Computed values

GFN1-xTB (tight binding) run on wurtzite Si0.5Ge0.5 [No. 186] finished: GH = 38.12 GPa, modulus of elasticity (Hill average) = 97.92 GPa, energy relative to the Pmm2 phase = 26.96 meV per atom, Poisson's ratio νH in the Hill approximation = 0.284, empirical Vickers hardness estimate = 5.757 GPa
MACE-MPA-0+D3(BJ) (machine-learned potential) run on wurtzite AlAs [P63mc] finished: mean atomic volume = 22.9 Å³ per atom; vs experiment: AlAs (F-43m): volume = 22.67 Å³/atom (diffraction)
DFT-PBEsol run on AgCo3 [No. 47], -3% isotropic strain within the (001) plane finished: DOS within ~0.2 eV of EF = 1.103 states/eV per atom, ⟨vF⟩ = 2.600 10⁵ m/s, spin polarisation in the vicinity of the Fermi level = -72.69 %, maximum spin magnetic moment on a single atom = 1.651 Bohr magnetons, avg. in-plane stress (+ = tension) = -7.496 GPa
DFT-PBEsol run on TiW [Cmmm], -1.5% uniaxial strain along [010] finished: mean atomic volume = 15.6 Å³ per atom
DFT (LDA) run on Al3P2As [No. 156] finished: bulk modulus B = 84 GPa
WC run on Hf2Ti2AlN3 [P-3m1] finished: DOS within ~0.4 eV of EF = 0.291 states/eV per atom
revPBE run on ilmenite-type MnSnO3, under 5 GPa finished: total magnetic moment per atom = 0.00 μ_B/atom
DFT-PBE run on AuLiS [No. 70], +2% isotropic strain within the (100) plane finished: d_max from Au to its first coordination shell = 2.336 Å, strain perpendicular to the (100) plane = -2.050 %
DFT-PBEsol run on MnCdSSe [No. 160] (remark: not the ground state) finished: mean atomic volume = 19.4 Å³ per atom
DFT (LDA) run on TiSiC2 [No. 156] finished: formation enthalpy = -0.12 eV atom⁻¹
DFT-PBE run on SnGe3Si2N8 [No. 6], under uniaxial strain of +1.5% in the [100] direction finished: mean atomic volume = 12.7 Å³ per atom
DFT-PBE run on CoSi [P63/mmc] finished: DOS within ~0.2 eV of EF = 0.497 states/eV per atom, ⟨vF⟩ = 5.441 10⁵ m/s
DFT (r2SCAN) run on PdTiZr2Si4 [No. 6] finished: DOS within ~0.2 eV of EF = 0.374 states/eV per atom
DFT-PBEsol run on MgCo6Ge6 [P6/mmm], +3% biaxial strain in the (0001) plane, other dimensions held finished: DOS within ~0.4 eV of EF = 0.606 states/eV per atom, avg. in-plane stress (+ = tension) = 10.38 GPa
rev-vdW-DF2 run on PbBeSSe [No. 156] finished: density = 5.599 g/cm³, average distance from each atom to its closest neighbor = 2.338 Å, a-axis length = 3.784 Å, length of lattice vector c = 7.827 Å, mean Be-site bond distance (CN = 4) = 2.249 Å
LAK run on L11 CuPt [R-3m], on the lattice of RhPt finished: DOS within ~0.2 eV of EF = 0.413 states/eV per atom, ⟨vF⟩ = 7.895 10⁵ m/s
DFT (LDA) run on MoSeO4 [P2/m], at 5 GPa finished: mean atomic volume = 11.0 Å³ per atom
DFT-PBE run on potassium fluorotitanate [No. 164], +4.5% [11-20]/[1-100] shear strain finished: calculated Eg^dir = 5.022 eV
DFT-PBEsol run on In6MoO12 [R-3] finished: electron effective mass m* = 0.26 m0
vdW-DF-cx run on hafnium nitride [No. 187] (remark: doubtful) finished: ⟨vF⟩ = 3.253 10⁵ m/s
DFT (r2SCAN) run on In2AlScO6 [No. 146], +1.2% isotropic strain within the (10-10) plane finished: mean atomic volume = 11.4 Å³ per atom
PBE+D3(BJ) run on In2SeS [P-3m1] (remark: without LO-TO splitting) finished: highest-frequency Γ mode without LO–TO splitting = 273 1/cm
DFT-PBEsol run on Fe4CdZnO8 [No. 216] (remark: not the ground state) finished: DOS within ~0.4 eV of EF = 0.923 states/eV per atom, spin polarisation in the vicinity of the Fermi level = -10.11 %, maximum spin magnetic moment on a single atom = 3.502 Bohr magnetons
DFT-PBEsol run on rock-salt boron phosphide finished: density = 3.510 g/cm³, average distance from each atom to its closest neighbor = 2.146 Å, a-axis length = 4.292 Å, minimum pair distance r_min around B sites = 2.146 Å; vs experiment: BP (cubic, F-43m): density = 2.97 g/cm³
DFT-PBE run on SnGe3SeTe3 [Cm], +2% biaxial strain in the (001) plane finished: d_max from Te to its first coordination shell = 3.281 Å, strain perpendicular to the (001) plane = -1.444 %
DFT-PBEsol run on wurtzite CdSe [P63mc], +1.5% biaxial strain in the (0001) plane, other dimensions held finished: lowest Γ-point phonon frequency excluding acoustic modes (imaginary reported as negative) = 35.64 1/cm
PBE+D3(BJ) run on AlInO3 [No. 194] finished: electron effective mass m* = 0.27 m0
DFT (LDA) run on senarmontite (antimony(III) oxide) (remark: doubtful: it includes the strain energy of another functional's geometry) finished: formation enthalpy = -1.58 eV atom⁻¹; vs experiment: formation enthalpy = -1440 kJ/mol for Sb4O6 (cubic, single crystal, 298 K)
PET-OMAD-S+D3(BJ) (machine-learned potential) run on AsPS3 [No. 12] finished: formation enthalpy = -0.22 eV atom⁻¹
hybrid DFT (HSE06) run on wurtzite aluminum antimonide [No. 186] finished: calculated energy band gap = 1.56 eV; vs experiment: AlSb (phase not stated): band gap = 1.6 eV (indirect, conduction minimum at X)
DFT-PBEsol run on SnSi2Ge3 [No. 44] finished: lowest Γ-point phonon frequency excluding acoustic modes (imaginary reported as negative) = 60.96 1/cm
SevenNet-0 (machine-learned potential) run on MnVRbO6 [No. 74], (100)-plane biaxial strain: +2.25%, cell clamped out of plane finished: elastic strain energy = 7.799 meV per atom, avg. in-plane stress (+ = tension) = 3.881 GPa